We ran r2SCAN on CrAsO4 (Cmmm) and found that its electron band mass is 0.71 mₑ.
When Li3PrBi2 (P-3m1) is measured, the volume is 23.38 Å³/atom (200 K, diffraction). When Li3PrBi2 (P-3m1) is calculated with PBEsol, at 300 K with vibrations, the atomic volume at room temperature with phonon contributions (PBEsol) is 23.64 Å³/atom.
When CsCl-type RuSi (Pm-3m) is calculated with PBEsol with the coupling to phonons, the Sommerfeld coefficient is 0.65 mJ/(mol K²).
We ran r2SCAN on Be3Zn2SiP2 (Imm2) and found that its formation energy is -0.05 eV atom⁻¹.